First-principles data

formula & space group & case & lab value & method & remark & calculated E$_g$ [eV] \\
\hline
cubic strontium nickelate & - & - & - & HSE12s & - & 0.0 \\
Mg2PN3 & Cmc21 & +2.4% biaxial strain in the (100) plane & unstrained Mg2PN3 (Cmc21): band gap = 5.0 eV (powder, diffuse reflectance) & DD-r2SCANH & - & 5.8 \\
C$_{23}$H$_{11}$F$_5$O$_2$S$_2$ & P$\bar{1}$, triclinic & at 2 gigapascals & - & HSE06+D3(BJ) & doubtful: the cell isn't fully relaxed & 2.3 \\
TiTa$_2$W$_5$ & Pm, monoclinic & - & - & HSE03 & - & 0.0 \\
Al$_2$SnGeO$_7$ & Cm, monoclinic & - & - & r²SCAN & - & 3.3 \\
HfNb$_2$MoC$_4$ & C2/m, monoclinic & - & - & r²SCAN & - & 0.0 \\
Sc3Ti3P2As3Sb & Cm & - & - & rev-vdW-DF2 & - & 0.0 \\
Sr2AlNbO6 & C2/m & - & - & r²SCAN & - & 3.6 \\
FeSnSi$_2$ & Cmcm, orthorhombic & same cell size and shape as FeAlSi$_2$ & - & GGA-PBEsol & - & 0.0 \\
VCo$_2$ & Fd$\bar{3}$m, cubic & - & - & GGA-PBEsol & - & 0.0 \\
Mg$_3$ZnSTe$_3$ & R3m, rhombohedral & - & - & r2SCANh & - & 2.5 \\
KCl3 & R-3m & - & - & evGW@r2SCAN & - & 7.1 \\
ZnAs$_2$F$_{12}$ & P$\bar{1}$, triclinic & - & - & HSE06+D3(BJ) & - & 6.8 \\
Cs$_3$MoO$_8$ & I$\bar{4}$2m, tetragonal & - & - & HSE06 & - & 3.4 \\
ZnCd5O6 & P31m & - & ZnCd5O6 (alloy, Fm-3m): band gap = 1.09 eV (film, ARPES) & HSE06 & - & 1.2 \\
C$_{26}$H$_{18}$N$_4$Ni & Cmc2$_1$, orthorhombic & at 1.5 gigapascals & - & r2SCAN+rVV10 & - & 1.4 \\